First-principles data

Task: estimate the HSEsol result for trigonal Cs2RbI3 [P-3m1].
Answer: V/N 44.8 A^3/atom

Task: estimate the PBE result for triclinic Sr2CrN3 [P-1].
Answer: magnetic moment 0.00 μ_B/atom

Experimentally, Sr2CrSbO6 (P-1) has an ordered moment of 2.368 μB (for Cr, 2 K, neutron powder diffraction).
Task: estimate the r²SCAN+rVV10 result for cubic Sr2CrSbO6.
Answer: highest magnetic moment on any atom 2.38 Bohr magnetons, magnetic polarization J 0.00 T and energy by which FM order is favored over the best competing order -7.7 meV per magnetic atom

Task: estimate the r2SCAN result for hexagonal Ni2SbTe [P-6m2].
Answer: V/N 17.7 A^3/atom

Task: estimate the PBE result for rhombohedral Gd2PtAl6Si4 [R-3m].
Answer: formation energy per atom -0.53 eV/atom

Task: estimate the r2SCAN result for rhombohedral ordered Cs0.5Na1.5Se [R-3m].
Answer: V/N 31.9 A^3/atom

Task: estimate the r2SCAN result for TiNbB4 [P6/mmm].
Answer: density 5.75 g cm⁻³, energy relative to the most stable decomposition products -16 meV per atom, cohesive energy per atom 6.93 eV/atom and electronic density of states at the Fermi level N(E_F) 0.23 per eV per atom

In experiments on Cs2SO4 (Pnma), the formation enthalpy is -1443 kJ/mol (orthorhombic).
Task: estimate the r²SCAN0 result for Cs2SO4 [Pnma].
Answer: formation energy per atom -2.07 eV/atom

Task: estimate the r²SCAN, under hydrostatic pressure result for chromatite (calcium chromate).
Answer: bulk modulus under hydrostatic pressure 78 GPa

Task: estimate the r2SCAN result for rhombohedral LaY2Ir7B2 [R-3m].
Answer: modulus of rigidity 85 GPa and E 226 GPa

Q: What does r2SCAN give for NaLaNiWO6 [P21]?
A: The density is 7.02 g cm⁻³, the energy relative to the most stable decomposition products is -3 meV per atom and the cohesive energy per atom is 6.00 eV/atom.

Q: What does scattering in proportion to the density of states in r²SCAN with spin-orbit coupling give for tetragonal NaCuSnSe2 [P4/nmm] (temperature: 300, doping: 20)?
A: The S (n-type, 10²⁰ cm⁻³, 300 K, τ ∝ 1/DOS) is -47 uV/K and the Seebeck coefficient at room temperature and a hole concentration of 10²⁰ cm⁻³ (scattering rate proportional to the DOS) is 172 uV/K.

Q: What does r2SCAN give for monoclinic CoMo2S4 [C2/m]?
A: The magnetic moment is 0.00 μ_B/atom.

Q: What does r2SCAN give for orthorhombic Y6NiCd2 [Immm]?
A: The V/N is 27.5 A^3/atom.

Task: estimate the HSE06 result for monoclinic PbB26O40 [C2].
Answer: formation energy per atom -2.43 eV/atom

Q: What does PBE give for orthorhombic Ti3B4 [Immm]?
A: The bulk modulus is 225 GPa.

Q: What does r2SCAN give for Ba3Rh9Zn2In4 [Cmmm]?
A: The calculated bandgap energy is 0.00 eV.

Task: estimate the r²SCAN+U fit to orders, Monte Carlo result for monoclinic manganese(II) bromide [C2/m] (transition: Curie).
Answer: Curie point from a fit to magnetic orderings 41 K

Task: estimate the HSE06 result for tetragonal CsRb2CuO2 [I4/mmm].
Answer: magnetic moment 0.00 μ_B/atom

Q: What does PBE give for HfCoB [Pnma]?
A: The density is 11.50 g cm⁻³, the energy relative to the most stable decomposition products is 92 meV per atom, the cohesive energy per atom is 6.49 eV/atom and the electronic density of states at the Fermi level N(E_F) is 0.63 per eV per atom.

Q: What does r²SCAN+rVV10 give for CsGa27Ge25Te26 [R3]?
A: The modulus of rigidity is 11 GPa and the E is 26 GPa.

Experiment gives Cs2ZrF6 (P-3m1) a volume of 19.81 Å³/atom (diffraction).
Task: estimate the r²SCAN0 result for cubic cesium hexafluorozirconate [Fm-3m].
Answer: V/N 21.8 A^3/atom

Q: What does r2SCAN give for Ca4Fe4O11 [P1]?
A: The formation energy per atom is -2.31 eV/atom.

Q: What does r²SCAN+rVV10 give for Ba4SnSbI [Imma]?
A: The V/N is 56.5 A^3/atom.

Q: What does HSE06 give for rhombohedral NaCu2P [R-3m]?
A: The V/N is 22.8 A^3/atom.

Q: What does r2SCAN give for orthorhombic cobalt tetrafluoride [Cmce]?
A: The V/N is 12.4 A^3/atom.

Task: estimate the r2SCAN result for tetragonal SrMo2As2 [I4/mmm].
Answer: calculated bandgap energy 0.00 eV

Q: What does r2SCAN give for SrBi2O6 [P63/mcm]?
A: The calculated smallest direct band-gap energy E_g,dir is 1.97 eV.

Q: What does r2SCAN give for KGd5S6 [P-3m1]?
A: The formation energy per atom is -2.22 eV/atom.

In the lab, AgAsS2 (R-3) shows a volume of 21.44 Å³/atom (diffraction).
Q: What does PBE give for AgAsS2 [P21/c]?
A: The V/N is 23.0 A^3/atom.

Q: What does PBE give for rhombohedral Li12Al2Si3 [R-3m]?
A: The formation energy per atom is -0.22 eV/atom.

Task: estimate the DD-r²SCANH with spin-orbit coupling result for monoclinic Li2AuF5 [P2_1/c].
Answer: calculated bandgap energy 6.83 eV